Calculated properties

We ran DFT-LDA on In3AlAs4 in P3m1 (-0.75% biaxial strain parallel to (0001)) and found that its energy relative to the unstrained cell is 1.267 meV/atom and its mean in-plane stress, positive in tension is -1.022 GPa.
We ran DFT (PBEsol) on Sb2AlP2As in P-3m1 (remark: doubtful: the k-mesh, or the interpolation on it, may be too coarse) and found that its density of states within about 0.2 eV of the Fermi level is 0.380 states/eV per atom.
We ran HSE06 hybrid DFT on B1 ScSe (+1% biaxial strain parallel to (001)) and found that its volume is 20.4 Å³ per atom. Experimentally, unstrained ScSe (Fm-3m) has a volume of 20.09 Å³/atom (diffraction).
We ran PBEsol+DMFT on Mn3Pt in Pm-3m (+1% biaxial strain parallel to (110)) and found that its largest lasting moment of a d shell in the paramagnet is 1.976 μB, its largest instantaneous moment of a d shell is 2.741 μB and its mass enhancement of the quasiparticles is 4.467.
When tetragonal scheelite BiVO4 is calculated with r2SCAN meta-GGA, the volume is 12.7 Å³ per atom. In experiments on BiVO4 (Pbcn), the volume is 13.46 Å³/atom (diffraction).
When Sr2Ir in Fm-3m is calculated with TM (remark: doubtful: the average over energy may be far from the value at the Fermi level itself, and can even change the other way), the density of states within about 0.2 eV of the Fermi level is 0.912 states/eV per atom.
When Ga3NSb2 in I-4m2 is calculated with r2SCAN meta-GGA, the density of states within about 0.2 eV of the Fermi level is 0.217 states/eV per atom.
We ran DFT (PBEsol) on PbZn3Se3Te in P3m1 (using the CdZn3Se3Te cell parameters) (remark: without LO-TO splitting) and found that its highest zone-center phonon is 228 cm⁻¹.
When VPt2 in I4/mmm is calculated with PET-MAD-S 1.6 (machine-learned potential), the formation energy is -0.50 eV per atom. As measured, VPt2 (Immm) has a formation enthalpy of -111.6 kJ/mol (direct synthesis calorimetry at 1473 K).
We ran DFT-LDA on Gd3ScO in Pm-3m (+2.4% biaxial strain parallel to (001)) (remark: not the ground state) and found that its density of states within about 0.2 eV of the Fermi level is 1.180 states/eV per atom, its spin polarisation near the Fermi level is -30.47 % and its largest spin moment on one atom is 6.935 μB.
When Mo3Mn in Cmmm is calculated with HSE06 hybrid DFT, the density of states within about 0.2 eV of the Fermi level is 0.491 states/eV per atom, the spin polarisation near the Fermi level is 13.70 % and the largest spin moment on one atom is 4.109 μB.
When epsilon-TiO is calculated with r2SCAN meta-GGA, the lattice constant a is 4.979 Å, the lattice constant c is 2.867 Å, the density is 5.169 g/cm³ and the mean distance to the nearest neighbour is 2.008 Å. Measurements on TiO (P-62m) find a = 4.994, c = 2.877 Å (single crystal, X-ray diffraction). Measurements on TiO (NaCl structure, Fm-3m) find a density of 4.93 g/cm³ (about 16% of lattice sites vacant).